| formula | space group | case | functional | remark | result | experiment |
|---|---|---|---|---|---|---|
| Na | Im-3m | - | r2SCAN | - | density of states N(E) averaged over approximately E_F ± 0.4 eV 0.453 states/eV per atom; G_Hill 2.86 GPa; VRH-averaged elastic modulus E 7.63 GPa; elastic tensor component C11 8.71 GPa; elastic tensor component C12 7.15 GPa; elastic tensor component C44 6.28 GPa | shear modulus = 2.53 GPa (bcc, 298 K), Young's modulus = 6.79 GPa (bcc), C11 = 7.69 GPa (single crystal, 300 K), C12 = 6.2 GPa (single crystal, 298 K, adiabatic), C44 = 4.34 GPa (bcc, single crystal, 299 K) |
| AuSb₂ | Pa3̄, #205 | Pb_Sb defect, 1-in-16 replacement | r2SCAN | - | density of states N(E) averaged over approximately E_F ± 0.4 eV 0.402 states/eV per atom | - |
| rutile SnO2 | P42/mnm | N substituting for O, 1 in 16 | PBE+D3 | doubtful: it includes the strain energy of another functional's geometry | substitution energy E_sub 4.06 eV | - |
| TiSiC₂ | Cm, #8 | P_C defect (site 8 of 8), 1-in-24 replacement | r2SCAN | - | a 5.552 Å; unit-cell edge length b 3.205 Å; c lattice constant 21.54 Å; average distance from the impurity site to the 4 nearest atoms 2.328 Å; relative change in volume per atom 2.067 % | - |